DFT results

HSEsol predicts that the (100) surface of Mg5STe4 in I-4m2 (9.0 Å film) (remark: doubtful: the cells may differ in a second way, such as a distortion that only some of them made, so their differences needn't come from the stated change) has an ionization potential of 6.29 eV.
r²SCAN gives the (010) Rb2HOCl surface in P2_1/m (6.6 Å thick film) an ionization potential of 4.43 eV.
HSE predicts that the (100) ordered In0.5Ga0.5As surface in P-4m2 (18.7 Å thick film) has an ionization potential of 5.18 eV.
r²SCAN gives the (100) Ba2MgAsSb surface in Cmc2_1 (7.1 Å thick film) an ionization potential of 3.54 eV.
HISS gives the (010) Cu2SnS3 surface in Fdd2 (5.7 Å thick film) an ionization potential of 5.91 eV. In experiments on Cu2SnS3 (Cc), the ionisation energy is 5.18 eV (powder, photoemission yield spectroscopy).
r²SCAN predicts that the (100) surface of Pb3Sn2S4Se in I4mm (6.2 Å film) (remark: doubtful: the cells may differ in a second way, such as a distortion that only some of them made, so their differences needn't come from the stated change) has an ionization potential of 4.28 eV.
r²SCAN predicts that the (010) Al2Si2O7 surface in C2/m (12.2 Å thick film) has an ionization potential of 7.70 eV.
GGA-PBEsol gives the (11-20) Cs2K2HgSb2 surface in R-3m (15.2 Å thick film) an ionization potential of 2.90 eV.
r²SCAN gives the (111) vacancy-ordered double perovskite Cs2SnBr6 surface in Fm-3m (18.7 Å thick film) an ionization potential of 6.55 eV.
MVS gives the (100) LiRaAgAs2 surface in I-4m2 (9.2 Å thick film) an ionization potential of 2.79 eV.
r²SCAN predicts that the (100) AlB2As3 surface in I-4m2 (3.5 Å thick film) has an ionization potential of 4.82 eV.
HSE12 gives the (11-20) InAl2P2Sb surface in P3m1 (6.1 Å thick film) (remark: doubtful: this k-mesh is coarse for a metal) an ionization potential of 5.47 eV.